Calculated properties

Calculations on monoclinic BiO<sub>2</sub>Rb (No. 15) with HSE06 yield a calculated smallest direct gap of 3.176 eV.
Calculations on the orthorhombic Hf<sub>2</sub>MgO<sub>5</sub> (001) surface (No. 63) (thickness t = 5.2 Å) with r2SCAN yield a calculated smallest direct gap of 4.212 eV.
With PBEsol, we obtain for the trigonal Cd<sub>2</sub>ClP (11-20) surface (No. 156) (thickness t = 4.3 Å) a calculated smallest direct gap of 2.308 eV.
Calculations on tetragonal Mg<sub>2</sub>O<sub>3</sub>Zn (No. 139) with LDA yield a calculated smallest direct gap of 3.298 eV.
Calculations on a free-standing 2D crystal of orthorhombic AsBrSn<sub>2</sub> (No. 31) (1-layer) with HSE06@PBE yield a calculated smallest direct gap of 1.333 eV.
With PBEsol, we obtain for rhombohedral S<sub>2</sub>W a calculated smallest direct gap of 1.966 eV. When S2W (R3m) is measured, the smallest direct gap is 2.06 eV (3R, 77 K, A exciton transition energy, exciton binding not added).
With PBEsol, we obtain for the rhombohedral InSeTeY (11-20) surface (No. 160) (thickness t = 4.2 Å) a calculated smallest direct gap of 1.649 eV.
With PBE, we obtain for the orthorhombic ordered Ge<sub>0.5</sub>Sn<sub>0.5</sub>O<sub>2</sub> (010) surface (No. 65) (thickness t = 9.8 Å) a calculated smallest direct gap of 1.007 eV.
With r2SCAN, we obtain for the AlN (10-10) surface (thickness t = 8.1 Å) a calculated smallest direct gap of 3.146 eV. Experiment gives bulk AlN (wurtzite, P63mc) a band gap of 6.2 eV (298 K).
With HSE06@PBE, we obtain for orthorhombic ordered Ga<sub>0.2</sub>Al<sub>0.8</sub>As (No. 44) a calculated smallest direct gap of 2.100 eV.
With LDA, we obtain for the tetragonal ordered Ga<sub>0.5</sub>Al<sub>0.5</sub>N (100) surface (No. 115) (thickness t = 11.0 Å) a calculated smallest direct gap of 2.254 eV.
Calculations on the monoclinic HfO<sub>2</sub> (100) surface (No. 12) (thickness t = 18.9 Å) with r2SCAN yield a calculated smallest direct gap of 4.187 eV. In the lab, bulk HfO2 (monoclinic, P21/c) shows a smallest direct gap of 5.61 eV (powder, 300 K, diffuse reflectance).
Calculations on the (11-20) surface of wurtzite GaP (P63mc) (5.7 Å film) with rSCAN yield a calculated smallest direct gap of 1.731 eV. In the lab, GaP (wurtzite, P63mc) shows a band gap of 2.13 eV (nanostructure, 4 K).
Calculations on alpha-F<sub>2</sub>Pb (No. 62) with HSE06 yield a calculated smallest direct gap of 5.899 eV. In the lab, F2Pb (CaF2 type, Fm-3m) shows a band gap of 5.0 eV (approximate).
Calculations on the orthorhombic CdO<sub>3</sub>Zn<sub>2</sub> (100) surface (No. 36) (thickness t = 5.1 Å) with r2SCAN+D4 yield a calculated smallest direct gap of 1.833 eV.
With HSE06, we obtain for Si a calculated smallest direct gap of 3.342 eV. Experiment gives it a smallest direct gap of 3.34 eV (at zone centre).
With HSE06@PBE, we obtain for the tetragonal F<sub>4</sub>GaRb (100) surface (No. 119) (thickness t = 7.4 Å) a calculated smallest direct gap of 7.470 eV.
With LDA, we obtain for trigonal Te (No. 152) (remark: doubtful: the gap is so narrow that the bands may be crossed or inverted) a calculated smallest direct gap of 0.038 eV. Experiment gives Te (P3121) a band gap of 0.33 eV (298 K).
With LDA, we obtain for the monoclinic ordered Mg<sub>0.2</sub>Cd<sub>0.8</sub>S<sub>0.2</sub>Te<sub>0.8</sub> (010) surface (No. 8) (thickness t = 4.6 Å) a calculated smallest direct gap of 2.330 eV.
With HSE06@PBE, we obtain for a sheet of 3R-MoSe2 (R3m) (1 layer) (remark: doubtful: the step to a band edge, which was taken from another method's bands, may not hold here) a calculated smallest direct gap of 2.126 eV. When bulk MoSe2 (P63/mmc) is measured, the smallest direct gap is 1.54 eV (spectroscopic ellipsometry).
With HSE06@PBE, we obtain for the orthorhombic O<sub>5</sub>Ta<sub>2</sub> (010) surface (No. 59) (thickness t = 19.5 Å) a calculated smallest direct gap of 3.811 eV. In the lab, bulk O5Ta2 (Amm2) shows a band gap of 4.0 eV (powder, diffuse reflectance).
With PBEsol, we obtain for orthorhombic SSe<sub>2</sub>Zn<sub>3</sub> (No. 36) a calculated smallest direct gap of 1.555 eV.
With GLLB-SC, we obtain for monoclinic ordered Sn<sub>0.5</sub>Ge<sub>0.5</sub>Te (No. 8) a calculated smallest direct gap of 0.814 eV.
With HSE06@PBE, we obtain for orthorhombic ORb (No. 71) a calculated smallest direct gap of 3.590 eV.